Simulation summary

compound  space group  case  theory  remark  result  expt.
D022 NbPd3  -  -  SevenNet-0 (machine-learned potential)  -  atomic volume 15.8 Å³ per atom  volume = 14.90 Å³/atom (diffraction)
WS2  P6_3/mmc, hexagonal  two-dimensional crystal, number of layers: 4  DFT-r2SCAN  -  ionization energy 5.26 eV  WS2 (R3m): ionisation energy = 5.74 eV (film, 1 layer)
CaCd2As2  P-3m1, trigonal  V(Ca)^0 defect, 30-atom simulation cell  DFT-PBE  -  mean outward relaxation of the nearest neighbours around the defect 0.023 angstrom; greatest distance moved by any host atom 0.105 angstrom  -
SnPb3TeSSe2  -  two-dimensional crystal  HSE06@PBE  doubtful  electron affinity (EA) 2.99 eV  -
La2Pd4CdPb  P-3m1, trigonal  (10-10) facet, 12.1 Å thin film  revPBE  doubtful: it includes the strain energy of another functional's geometry  surface formation energy 1.05 J/m2  -
GaN  -  -  PW91  -  atomic volume 12.1 Å³ per atom  volume = 11.52 Å³/atom (diffraction)
SrHfP2  R-3m, rhombohedral  Y(Sr) defect, on 1 of 7 sublattice sites  MACE-MPA-0 (machine-learned potential)  -  energy of substitution -0.73 eV  -
Ta2Si  Ibam, orthorhombic  Nb(Ta) defect, 25% Nb doping, -1% biaxial strain in the (100) plane  MS2  -  density of states within about 0.4 eV of the Fermi energy 0.587 states/eV per atom  -
orthorhombic tridymite (SiO2)  C222_1, orthorhombic  (110) facet, 8.8 Å thin film  PBE+D3(BJ)  -  ionization energy 7.25 eV  SiO2 (amorphous): ionisation energy = 9.4 eV
HfO2  -  thin film exposing the (101) face, ~9 Å thick, outermost O replaced by Se  DFT-PBE  -  calculated band gap 1.49 eV  -
AgTe3  Im-3m, cubic  -  PET-OMAD-S (machine-learned potential)  -  K0 58 GPa  -
WMoS4  Pmma, orthorhombic  Nb(Mo) defect, on 1 of 4 sublattice sites  PET-OMat-S+D3(BJ) (machine-learned potential)  -  energy of substitution -0.54 eV  -
Sn4S5Se3  P3m1, trigonal  Se(Sn)^0 defect (site 2 of 4), 36-atom simulation cell, with respect to the elemental phases  PBE+D3(BJ)  -  defect formation enthalpy ΔHf 1.73 eV  -
Ge2Si  P3m1  In substituting for Ge (site 6 of 8), 3.12% In  DFT-PBE  doubtful  net spin magnetization integrated over the cell 0.332 μB; maximum local spin moment 0.019 μB  -
Se  P3_121, trigonal  Bi(Se) defect, on 1 of 27 sublattice sites  PBE+D3(BJ)  -  unit-cell edge length a 4.072 angstrom; lattice parameter c 5.156 angstrom; mean dopant-site bond length (CN = 2) 2.754 angstrom; relative variation of the volume per atom 0.636 %  -
Hf2GeSiO8  I-4m2, tetragonal  V(O)^0 defect (next to 1 Si), 36-atom simulation cell  DFT-PBEsol  -  greatest distance moved by any host atom 0.237 angstrom  -